Simulation summary

| Crystal | Symmetry | Theory | Mean atomic volume [Å³ per atom] | expt. |
|---|---|---|---|---|
| Na2BiSbO4 | C2 | PBE | 16.1 | - |
| SrFePdGe2 | I-4m2 | MACE-MPA-0 (machine-learned potential) | 19.4 | - |
| Si8Ge3C5 | I-4m2 | MACE-MPA-0 (machine-learned potential) | 13.9 | - |
| ordered Zr0.5Ti0.5O2 | I-4m2 | PBEsol | 12.7 | - |
| rutile-type iridium oxide | - | SevenNet-0 (machine-learned potential) | 11.0 | volume 10.68 Å³/atom (diffraction) |
| dizirconium silicide | I4/mcm | SevenNet-l3i5 (machine-learned potential) | 19.5 | volume 19.29 Å³/atom (diffraction) |
| cubic cesium silver antimony chloride | - | PBE | 31.8 | volume 30.32 Å³/atom (213 K, diffraction) |
| Mo3Ge2Si4 | C2/m | PET-OMat-S (machine-learned potential) | 14.1 | - |
| LiOH | P4/nmm | PBE+D3(BJ) | 8.4 | volume 9.08 Å³/atom (diffraction) |
| SnGe7Se5S3 | Pm | rev-vdW-DF2 | 22.9 | - |
| Ag3In4Sb | Pm | r2SCAN+rVV10 | 23.3 | - |
| LiTaO3 | Cmcm | MACE-MPA-0+D3(BJ) (machine-learned potential) | 14.3 | LiTaO3 (R3c): volume 10.56 Å³/atom (diffraction) |
| BC2P | Pmm2 | PET-OMAD-S (machine-learned potential) | 8.2 | - |
| ordered In0.5Ga0.5P | P3m1 | PET-MAD-S 1.6+D3(BJ) (machine-learned potential) | 22.6 | - |
| SnPtTe4 | Imma | PET-MAD-S 1.6 (machine-learned potential) | 31.6 | - |
| TiAu4 | I4/m | PET-OMat-S (machine-learned potential) | 17.3 | - |
| ordered Sr0.75Ca0.25Mg2 | P3m1 | PBE | 30.6 | - |
| Sc2Al | P63/mmc | CHGNet 0.3.0 (machine-learned potential) | 21.2 | - |
| Ga4TeSe2S | P2/m | PET-OMat-S+D3(BJ) (machine-learned potential) | 25.2 | - |
| Ga3PN2 | Cmc21 | PBE | 14.3 | - |
| Ba2TiSnO6 | Fm-3m | rigid-ion Morse (force field) | 13.4 | - |
| Hf5GeN8 | R-3m | r²SCAN | 12.7 | - |
| lithium disulfide | P63/mmc | PBE | 16.5 | - |
| NiCr2Te4 | C2/m | MACE-MPA-0 (machine-learned potential) | 23.0 | - |